Calculated properties

| compound | symmetry | system | method | remark | result | experimental value |
|---|---|---|---|---|---|---|
| Al2Ga4InSb7 | R3m | - | HSE | - | computed direct band gap 0.625 eV | - |
| NiRu2FeLa2 | C2/m | - | r²SCAN | - | computed band gap 0.00 eV | - |
| Mn2RuPd6 | Fmmm | - | SevenNet-0 (machine-learned potential) | - | G_VRH 33.93 GPa; VRH-averaged elastic modulus E 90.73 GPa; ν_VRH 0.337; isotropic aggregate VP 3.537 km s⁻¹; isotropic aggregate VS 1.753 km s⁻¹; Debye temperature (elastic) 241.9 K | - |
| AgSrAs | I4_1md | - | PET-MAD-S 1.6 (machine-learned potential) | without LO-TO splitting | top zone-centre optical mode 187 cm⁻¹ | - |
| krypton | Fm-3m | - | GLLB-SC | doubtful: the result may owe much to the strain of another method's geometry | direction-averaged hole mass mh (harmonic mean) 3.394 mₑ | - |
| TaLaBa2O6 | P2_1/c | sheared by +2.25% between the [001] and [010] axes | GGA-PBEsol | - | average electron effective mass 0.73 mₑ | - |
| SnPbGe4Si10 | Amm2 | +1.5% biaxial strain in the (010) plane, other dimensions held | GW (G₀W₀@r2SCAN) | - | computed band gap 0.82 eV | - |
| Pb4Au3SrBaAs | Pmm2 | - | MS-PBEl | - | formation energy per atom -0.44 eV per atom | - |
| C6H10INO2 | P-1 | - | HSE06+D3(BJ) | - | V/N 10.0 Å3/atom | volume = 10.57 Å³/atom (293 K, diffraction) |
| MoNb2Al | P4/mmm | - | r²SCAN | - | V/N 16.8 Å3/atom | - |
| Ca2SrTe3 | P-3m1 | - | GGA-PBEsol | - | formation energy per atom -1.68 eV per atom | - |
| Al2In2B3N7 | Imm2 | - | r²SCAN | - | V/N 9.5 Å3/atom | - |
| AlMnNb | P6_3/mmc | ferromagnetic (11-20) sheets with alternating magnetization | MS0 | - | average DOS within approximately ±0.4 eV of the Fermi level 0.643 states/eV per atom; largest on-site spin moment 2.920 Bohr magnetons | - |
| Ga2W3Nb3 | R32 | - | GGA-PBEsol | - | V/N 15.9 Å3/atom | - |
| Cu2MgSiSSe3 | Cm | Cm atomic arrangement with 67% mixed pairs | SevenNet-l3i5 (machine-learned potential) | - | V/N 21.6 Å3/atom | - |
| SrCu2O2 | I41/amd | on the lattice of BaCu2O2 | GGA-PBEsol | - | min. optical phonon freq. at Γ (imag. as negative) -33.35 cm⁻¹; mean high-frequency relative permittivity 5.794; orientationally averaged refractive index in the long-wavelength limit 2.407 | - |
| UBa2Na2O2S4 | P-1 | +1.2% uniaxial strain parallel to [001] | DD-r2SCANH | - | computed band gap 3.29 eV | - |
| HgCu2SiSSe3 | Cm | - | HSE | - | threshold energy for strong absorption (10 per micrometer) 2.158 eV; reflectivity at 589 nm 28.21 %; refractive index at 589 nm 3.200; extinction coefficient κ (λ = 589 nm) 0.434; refractive index at 193 nm 2.216; extinction coefficient κ (λ = 193 nm) 1.478 | - |
| Ga5CoU | P4/mmm | - | r2SCAN+SOC | - | average DOS within approximately ±0.2 eV of the Fermi level 0.663 states/eV per atom | - |
| ZnPt6Nb | P4/mmm | - | GGA-PBEsol | - | average DOS within approximately ±0.2 eV of the Fermi level 0.512 states/eV per atom | - |
| Ag3Pt | Pm-3m | at 12 gigapascals | r²SCAN | doubtful: the k-mesh, or the interpolation on it, may be too coarse | average DOS within approximately ±0.2 eV of the Fermi level 0.260 states/eV per atom; mean Fermi velocity ⟨vF⟩ 9.276 10⁵ m/s | - |
| Ni2Mo3Nb4 | P-3m1 | -2.25% uniaxial strain parallel to [1-100] | HISS | - | average DOS within approximately ±0.2 eV of the Fermi level 0.578 states/eV per atom; E_strained − E_unstrained 5.532 meV per atom; uniaxial tensile stress (negative in compression) -5.043 GPa | - |
| zinc telluride | P6_3/mmc | initial structure: P63/mmc | GGA-PBEsol | - | V/N 27.9 Å3/atom | ZnTe (F-43m): volume = 28.22 Å³/atom (diffraction) |
| molybdenum oxide dibromide | C2/m | under biaxial strain of +3.6% in the (100) plane, other dimensions fixed | SG4 | - | average DOS within approximately ±0.2 eV of the Fermi level 0.437 states/eV per atom | - |